Calculated properties

## LiNdPb6 (space group #99)
r2SCAN results
volume: 28.4 Å³ per atom

## Co2N (space group Pnnm)
PBEsol results
volume: 8.8 Å³ per atom
experimental value: volume = 9.52 Å³/atom (diffraction)

## Sr3CaTa2O9 (space group P-3m1)
r2SCANh results
volume: 14.0 Å³ per atom

## MnTcO3 (space group #2)
r2SCAN+U+rVV10 results
volume: 11.1 Å³ per atom

## MnCrSe2Br (space group #62)
r2SCAN results
volume: 22.7 Å³ per atom

## Ta2Ni2SiP (space group #26)
PBE results
volume: 13.3 Å³ per atom

## GdY2ScO6 (space group #2)
PBE results
volume: 14.5 Å³ per atom

## OH2SeCl2 (space group #1)
r2SCAN+rVV10 results
volume: 17.4 Å³ per atom

## Li2Ba2Te3 (space group R-3m)
PBE results
volume: 35.2 Å³ per atom

## NaCuCdSe2 (space group P3m1)
r2SCAN results
volume: 22.8 Å³ per atom

## MgHfO3 (space group #148)
r2SCANh results
volume: 11.4 Å³ per atom

## Zr6AuPb (space group #200)
r2SCAN results
volume: 21.8 Å³ per atom

## FeB-type ZrGe
PBE results
volume: 19.0 Å³ per atom

## TlIrF8 (space group P-1)
r2SCAN results
volume: 14.6 Å³ per atom

## Ti2FeRu (space group Fm-3m)
r2SCAN results
volume: 13.6 Å³ per atom

## La2NiWO6 (space group #2)
r2SCAN+U results
volume: 12.7 Å³ per atom

## GdO(OH) (space group #31)
r2SCAN+rVV10 results
volume: 12.0 Å³ per atom

## La2YbSb4 (space group #115)
r2SCAN results
volume: 33.2 Å³ per atom

## ordered K0.5Na0.5F (space group #227)
PBEsol results
volume: 15.4 Å³ per atom

## CaTi2B6 (space group #191)
PBE results
volume: 9.6 Å³ per atom

## Cs2MgHgF6 (space group #164)
r2SCAN+rVV10 results
volume: 19.3 Å³ per atom

## K3AgTe5 (space group P2/m)
r2SCAN+rVV10 results
volume: 36.7 Å³ per atom

## KAsSeS (space group #8)
r2SCAN results
volume: 29.1 Å³ per atom

## 6H-SrIrO3
r2SCAN results
volume: 12.7 Å³ per atom